PBE run on Tl3Pr in Pm-3m (remark: not the ground state) finished: elastic Debye temperature = 155.2 K
PBEsol run on Sr2Ag2AsPb in P-6m2 finished: density of states within about 0.2 eV of the Fermi level = 0.428 states/eV per atom
mBJ run on VTa3O10 in Pm, at a pressure of 6 GPa finished: theoretical band gap = 1.38 eV
PBE run on κ-AlFe3C, -0.75% uniaxial strain parallel to [001] finished: net moment = 0.55 μB/atom
MACE-MPA-0 (machine-learned potential) run on fcc copper finished: volume = 12.1 Å³/atom; vs lab value: volume 11.60 Å³/atom (diffraction)
PBEsol run on lanthanum lutetium oxide in R-3c (remark: doubtful) finished: hole mass (harmonic mean over directions) = 0.843 m_e
PBEsol run on Pt2NbTe6 in C2/m finished: volume = 25.5 Å³/atom
PBE run on Nb2VHfN4 in P2/m, under biaxial strain of -0.8% in the (100) plane finished: volume = 10.4 Å³/atom
WC run on Nb2Hf3N5 in R-3m, at a pressure of 6 GPa finished: density of states within about 0.2 eV of the Fermi level = 0.341 states/eV per atom
PBE run on CdMnTe2 in R-3m finished: density of states within about 0.4 eV of the Fermi level = 0.385 states/eV per atom, largest spin moment on one atom = 4.101 μB
PET-OMAD-S (machine-learned potential) run on ReO3-type scandium fluoride finished: bulk modulus = 93 GPa; vs lab value: bulk modulus 61 GPa (290 K, neutron powder diffraction)
MACE-MPA-0 (machine-learned potential) run on Ru5W2Ta3 in P2/m, under biaxial strain of -2% in the (001) plane finished: energy relative to the unstrained cell = 18.45 meV/atom, mean in-plane stress, positive in tension = -9.537 GPa
GFN1-xTB (tight binding) run on Ga2AlAs3 in I-4m2 finished: shear modulus (Hill average) = 28.19 GPa, Young's modulus (Hill average) = 72.96 GPa, elastic constant C11 = 100.9 GPa, elastic constant C12 = 29.85 GPa, elastic constant C13 = 46.53 GPa, elastic constant C33 = 84.01 GPa
HSEsol run on scandium chloride in R-3 finished: theoretical band gap = 5.00 eV
PBE run on Al6Fe6Ho in Immm finished: energy of formation = -0.39 eV/atom
r²SCAN run on dicobalt arsenide in P4/nmm, in the unit cell of Cu2As finished: mean distance to the nearest neighbour = 2.454 Å, mean distance from the Co site to its first shell of neighbours = 2.611 Å
PBE run on PbSi4C5 in P3m1 finished: volume = 12.0 Å³/atom
PET-MAD-S 1.6 (machine-learned potential) run on GaAuTe2 in I4/mcm (remark: doubtful: it relaxed to a cell whose proportions differ from the given one's by over 8%) finished: volume = 25.4 Å³/atom
SevenNet-l3i5 (machine-learned potential) run on tin carbide in P63mc finished: volume = 16.4 Å³/atom
PBEsol run on Zr2CN in R-3m finished: density = 7.040 g/cm³, mean distance to the nearest neighbour = 2.305 Å
PBEsol run on Li2MnF6 in P-3m1 finished: volume = 10.2 Å³/atom; vs lab value: volume 10.44 Å³/atom (diffraction)
PET-OMat-S (machine-learned potential) run on Pb2CGe in P3m1 finished: lowest optical phonon at the zone centre (negative if imaginary) = 38.94 cm⁻¹
SevenNet-l3i5 (machine-learned potential) run on SbTe in Fm-3m finished: volume = 31.8 Å³/atom
MACE-MPA-0 (machine-learned potential) run on HfMoN2 in P-6, +2% uniaxial strain along [0001] finished: volume = 12.0 Å³/atom